Calculated properties

Y6BS5 (C2/m), neutral S interstitial, 36-atom cell by r²SCAN+SOC -> density of states N(E) averaged over approximately E<sub>F</sub> ± 0.4 eV 0.319 states/eV per atom
rhombohedral NiSnO<sub>3</sub> (R-3, rhombohedral), (0001) slab, 9.2 Å thick by DFT (PBEsol) -> largest local spin magnetic moment μ<sub>spin</sub> 1.501 μB
hcp Ru, (10-11) slab, 10.2 Å thick by PET-OMat-S (machine-learned potential) -> surface energy per unit area 2.91 J m-2
HfSnS4 (P21/m), sheet, 1 layer by HSE06+D3 -> calculated band-gap energy 2.22 eV
monoclinic Y<sub>6</sub>Bi<sub>5</sub>Te (C2/m, monoclinic), (010) slab, 6.6 Å thick by DFT (PBEsol) -> density of states N(E) averaged over approximately E<sub>F</sub> ± 0.2 eV 0.572 states/eV per atom
tetragonal Hf<sub>4</sub>PtPd (P4/mmm, tetragonal), Ti substitutional on Hf (next to 9 Hf, 1 Pd and 4 Pt), 12.5% Ti-doped by r2SCAN meta-GGA -> unit-cell parameter a 3.264 angstrom, c 10.62 angstrom, ⟨d⟩ from the doped site to its 14 NNs 3.082 angstrom, change in average atomic volume -2.114 %
PtSi, (101) film, about 8 Å thick, with Ni for the outermost Pt by r2SCAN meta-GGA -> calculated band-gap energy 0.00 eV
trigonal CsK<sub>2</sub>Br<sub>3</sub> (P-3m1, trigonal) by HISS -> calculated max. energy gap near E<sub>F</sub> 5.977 eV, calculated occupied-unoccupied gap 5.977 eV
orthorhombic SnSi<sub>5</sub>CGe<sub>5</sub> (Pmm2, orthorhombic), neutral Si-on-Sn antisite, pure-element reservoirs, 48-atom supercell by PET-MAD-S 1.6 (machine-learned potential) -> energy of formation -0.51 eV
monoclinic Te<sub>3</sub>As<sub>4</sub> (C2/m, monoclinic) by rev-vdW-DF2 -> unit-cell parameter a 6.972 angstrom, unit-cell edge length b 4.032 angstrom, c 13.11 angstrom, theoretical density 6.247 g/cm^3, nearest-neighbor distance averaged over all atoms 2.805 angstrom, mean As–neighbor distance (3 nearest neighbors) 2.742 angstrom
Mn<sub>3</sub>P, (001) slab, approximately 9 Å thick by r2SCAN meta-GGA (remark: not the ground state) -> net magnetic moment μ 2.21 μB/atom
anti-rutile Ti<sub>2</sub>N, (110) slab, 6.9 Å thick by BEEF-vdW -> density of states N(E) averaged over approximately E<sub>F</sub> ± 0.2 eV 0.897 states/eV per atom
Hf2NiAsP (P63/mmc), (10-10) surface, 6.5 Å film by r2SCAN meta-GGA -> electron work function 3.95 eV
Heusler TiFe<sub>2</sub>Sn (Fm-3m, cubic) by PET-MAD-S 1.6 (machine-learned potential) -> volume per atom 13.5 A^3/atom [expt.: volume 14.01 Å³/atom (diffraction)]
trigonal Ge<sub>3</sub>N<sub>4</sub> (P31c, trigonal), Co substitutional on Ge (site 1 of 2), 1-in-12 replacement by r2SCAN meta-GGA -> unit-cell parameter a 8.221 angstrom, c 5.958 angstrom, ⟨d⟩ from the doped site to its 4 NNs 1.867 angstrom, change in average atomic volume 0.585 %
orthorhombic Ca<sub>2</sub>Zn<sub>4</sub>Ga<sub>3</sub>Al (C222, orthorhombic), Pb substitutional on Ga (5-fold site), 1-in-9 replacement by r²SCAN+rVV10 -> density of states N(E) averaged over approximately E<sub>F</sub> ± 0.4 eV 0.296 states/eV per atom